{"formula": "NbPtS2Se2", "sg": "Pm", "case": "at a pressure of 4 GPa", "xc": "HSE06+D3(BJ)", "calculated band gap E_g [eV]": 0.00}
{"formula": "Pu4As3P", "sg": "Pm-3m", "case": "biaxially strained by +1.5% in the (001) plane, cell otherwise fixed", "xc": "DFT-HSE06", "calculated band gap E_g [eV]": 0.00}
{"formula": "Co5Al3", "sg": "P3m1", "case": "constrained to the Cu5Al3 lattice", "xc": "DFT-r2SCAN", "calculated band gap E_g [eV]": 0.00}
{"formula": "KTlO", "sg": "C2/m", "xc": "DFT-HSE06", "calculated band gap E_g [eV]": 1.86}
{"formula": "Sr4Pd8Bi3Sb", "sg": "Fmm2", "case": "(010) biaxial strain, ε = +1.5%", "xc": "DFT-PBEsol", "calculated band gap E_g [eV]": 0.00}
{"formula": "Li3BiO4", "sg": "P2/c", "xc": "mBJ", "calculated band gap E_g [eV]": 2.98}
{"formula": "GeSi13", "sg": "Cm", "case": "+1.6% [010] uniaxial strain, lateral dimensions fixed", "xc": "GFN1-xTB (tight binding)", "calculated band gap E_g [eV]": 0.31}
{"formula": "Pt5PdTe12", "sg": "C2/m", "xc": "DFT (LDA)", "calculated band gap E_g [eV]": 0.00}
{"formula": "Hf2Ge", "sg": "I4/mcm", "case": "-1.5% uniaxial strain along [110]", "xc": "vdW-DF3-opt1", "calculated band gap E_g [eV]": 0.00, "experiment": "unstrained Hf2Ge (I4/mcm): band gap 0 eV (metallic, no gap)"}
{"formula": "MgCd2Hg2Te5", "sg": "Imm2", "xc": "DFT-HSE06", "calculated band gap E_g [eV]": 1.06}
{"formula": "scheelite-type CaMoO4", "case": "(001) biaxial strain, ε = +2%", "xc": "HSE06@PBE", "calculated band gap E_g [eV]": 5.23, "experiment": "unstrained CaMoO4 (tetragonal scheelite, I41/a): band gap 4.5 eV (single crystal, optical absorption)"}
{"formula": "In3Ga4P4As3", "sg": "R3m", "case": "(0001) biaxial strain, ε = -4.5%", "xc": "DFT-HSE06", "calculated band gap E_g [eV]": 0.93}
{"formula": "C4H9NO4Se", "sg": "Pc", "case": "at 2 GPa", "xc": "HISS", "calculated band gap E_g [eV]": 5.69}
{"formula": "AgBC4PN3", "sg": "R3m", "case": "-2.4% uniaxial strain along [11-20]", "xc": "DFT-r2SCAN", "calculated band gap E_g [eV]": 3.97}
{"formula": "r-BN", "sg": "R3m", "case": "at a pressure of 3 GPa", "xc": "r2SCAN+rVV10", "calculated band gap E_g [eV]": 4.46, "experiment": "BN (3-layer polytype, R3m) at ambient pressure: optical gap 5.95 eV (8 K, micro-photoluminescence)"}
{"formula": "Sc2In2P3F3", "sg": "C2", "xc": "DFT-r2SCAN", "calculated band gap E_g [eV]": 0.73}
{"formula": "Sn3SeTe2", "sg": "C2/c", "case": "-1.6% biaxial strain in the (001) plane", "xc": "DFT-HSE06", "calculated band gap E_g [eV]": 0.00}
{"formula": "K2NaZnF6", "sg": "I4/m", "xc": "WC", "calculated band gap E_g [eV]": 0.00}
{"formula": "double perovskite Ba2LuBiO6", "xc": "DFT (LDA)", "calculated band gap E_g [eV]": 1.98}
{"formula": "C7H5F2NO", "sg": "P21", "xc": "DD-r2SCANH", "calculated band gap E_g [eV]": 6.68}
{"formula": "Ti2GeN", "sg": "P63/mmc", "case": "sheared by +6.75% between the [0001] and [1-100] axes", "xc": "TPSS", "calculated band gap E_g [eV]": 0.00}
{"formula": "Cs4Ca4AsPSb2", "sg": "Aem2", "case": "at a pressure of 1.5 GPa", "xc": "BEEF-vdW", "calculated band gap E_g [eV]": 1.73}
{"formula": "HgI", "sg": "I4/mmm", "case": "at a pressure of 0.5 GPa", "xc": "rev-vdW-DF2", "calculated band gap E_g [eV]": 1.00, "experiment": "HgI (I4/mmm): band gap 2.37 eV (at 300 K, by optical absorption, on a single crystal)"}
{"formula": "SnSi4C3Ge2", "sg": "Imm2", "case": "+0.5% biaxial strain in the (100) plane", "xc": "r2SCAN+rVV10", "calculated band gap E_g [eV]": 0.00}
{"formula": "C7H10O5", "sg": "P21", "case": "at a pressure of 6 GPa", "xc": "HSE06+D3(BJ)", "calculated band gap E_g [eV]": 6.08}
{"formula": "GeSe", "sg": "P63/mmc", "case": "at a pressure of 2 GPa", "xc": "DFT-HSE06", "calculated band gap E_g [eV]": 0.00, "experiment": "GeSe (Pnma) at ambient pressure: band gap 1.2 eV (optical)"}
{"formula": "CaMnWO6", "sg": "P312", "xc": "DFT-HSE06", "calculated band gap E_g [eV]": 3.79}
{"formula": "A15 V3Pt", "sg": "Pm-3n", "case": "at 1.5 GPa", "xc": "TM", "calculated band gap E_g [eV]": 0.00, "experiment": "V3Pt (A15, Pm-3n) at ambient pressure: band gap 0 eV (a metal, no gap)"}
{"formula": "CsCd4N2As", "sg": "P4/mmm", "case": "on the lattice of CsZn4N2As", "xc": "SCAN", "calculated band gap E_g [eV]": 0.00}
{"formula": "Gd2AgZn", "sg": "P4/mmm", "case": "(001) biaxial strain, ε = +1%", "xc": "DFT-HSE06", "calculated band gap E_g [eV]": 0.00}
{"formula": "Rb2AgRuF6", "sg": "Fm-3m", "xc": "BLYP", "calculated band gap E_g [eV]": 0.00}
{"formula": "BaAl2Hf2O8", "sg": "P-3", "xc": "GW (G₀W₀@PBEsol)", "calculated band gap E_g [eV]": 6.06}